Calculated properties

HSE06 hybrid DFT gives ordered Mg0.5Cd0.5S0.25Se0.75 (#156) a cell parameter a of 4.241 Å, a unit-cell parameter c of 13.72 Å, a calculated density of 4.213 g cm⁻³ and a mean NN distance of 2.557 Å.

r2SCAN meta-GGA gives Ga2Al2B3P7 (#160) a directionally averaged hole effective mass (harmonic mean) of 0.343 mₑ.

mBEEF predicts that Co2PdSiO4 (Fmm2) (+1.5% biaxial strain in the (001) plane) has a volume per atom of 12.1 A^3/atom.

r2SCAN+rVV10 predicts that GeSi4C (#156) has a volume per atom of 17.1 A^3/atom.

HSE06+D3(BJ) gives C4H3N3 (#7) a lowest zone-center optical phonon frequency (negative if imaginary) of 62.48 cm^-1.

HSE06 hybrid DFT gives Pb3Fe2O4Cl2 (#139) a computed bandgap energy of 0.00 eV.

TPSS predicts that HfO2 (Pca21) has a volume per atom of 11.1 A^3/atom. In the lab, HfO2 (P21/c) shows a volume of 11.53 Å³/atom (diffraction).

vdW-DF-C09 predicts that Ca2IrInO6 (#12) (lattice fixed to that of Sr2IrInO6) has a net magnetic moment μ of 0.19 μ_B/atom.

MACE-MPA-0 (machine-learned potential) gives TiV5Cr2 (I4/mmm) an incompressibility of 187 GPa.

r2SCAN meta-GGA predicts that Sr2CdO3 (#139) has a cell parameter a of 3.584 Å, a unit-cell parameter c of 14.88 Å, a calculated density of 5.835 g cm⁻³ and a mean NN distance of 2.387 Å.

PET-OMat-S (machine-learned potential) gives CoPt2Cu3 (#47) a lowest zone-center optical phonon frequency (negative if imaginary) of 62.31 cm^-1.

DFT (PBEsol) gives Co3PtPd (#160) (spin-unpolarized) a volume per atom of 12.1 A^3/atom.

HISS predicts that Au7Ni (#139) has a computed bandgap energy of 0.00 eV.

rVV10 gives C2H8CdI2N4O2 (#14) a conduction-band effective mass of 0.64 mₑ.

r2SCAN meta-GGA gives GaSnO3 (#162) a volume per atom of 14.8 A^3/atom.

RPA@r2SCAN predicts that Sc2InGaN4 (Pm) has an energy relative to the Amm2 ordering of -15.21 meV atom⁻¹.